First-principles data

Calculations on CsRhS2 [R-3m] with DFT-r2SCAN yield a volume of 22.4 Å³/atom.

With DFT-r2SCAN, we obtain for ordered MnAl$_{0.5}$In$_{0.25}$Ga$_{0.25}$ [P4/mmm, no. 123] (1 + 1 superlattice) (remark: doubtful) a volume of 15.0 Å³/atom.

With DFT-r2SCAN, we obtain for HfRuSi [P$\bar{6}$m2, no. 187] a volume of 15.9 Å³/atom.

With DFT-r2SCAN, we obtain for ordered Cr$_2$Al$_{0.5}$Ga$_{0.5}$ [P4/mmm, no. 123] (1 + 1 superlattice) (remark: doubtful) a volume of 13.4 Å³/atom.

Calculations on GeSSe [Pc, no. 7] (1 + 1 superlattice) with r2SCAN+D3(BJ) yield a volume of 26.1 Å³/atom.

With PET-MAD-S 1.6 (machine-learned potential), we obtain for ordered Cd$_{0.75}$Mg$_{0.25}$Se [R3m, no. 160] a volume of 28.2 Å³/atom.

With PET-OMat-S (machine-learned potential), we obtain for Cu$_2$MoNi$_3$Pd$_2$ [Pmm2, no. 25] (1 + 1 superlattice) a volume of 12.9 Å³/atom.

With DFT-r2SCAN, we obtain for GeTi$_2$ [I4/mcm, no. 140] a volume of 16.2 Å³/atom.

Calculations on CoFePt$_6$ [Fm$\bar{3}$m, no. 225] (1 + 1 superlattice) with PET-OMat-S (machine-learned potential) yield a volume of 14.7 Å³/atom.

With AM05, we obtain for AuIn [P63/mmc] a volume of 21.9 Å³/atom.

Calculations on scheelite-type BaMoO4 [I41/a] with PET-OMat-S (machine-learned potential) yield a volume of 17.4 Å³/atom. In experiments on it, the volume is 16.67 Å³/atom (298 K, diffraction).

With r2SCAN+SOC, we obtain for Al$_3$Pt$_3$Ti$_2$ [R$\bar{3}$m, no. 166] (2 + 2 superlattice) a volume of 15.2 Å³/atom.

With DFT-PBEsol, we obtain for NaPoSSe [P2/c, no. 13] (2 + 2 superlattice) a volume of 24.9 Å³/atom.

Calculations on Pt2Mg3Ag3 [R-3m] (1 + 1 superlattice) with DFT-r2SCAN yield a volume of 16.7 Å³/atom.

Calculations on AlV$_4$W [F$\bar{4}$3m, no. 216] with DFT-HSE06 yield a volume of 13.9 Å³/atom.

Calculations on AuCd$_2$In$_2$Rh [P4mm, no. 99] (1 + 1 superlattice) with DFT-r2SCAN yield a volume of 22.2 Å³/atom.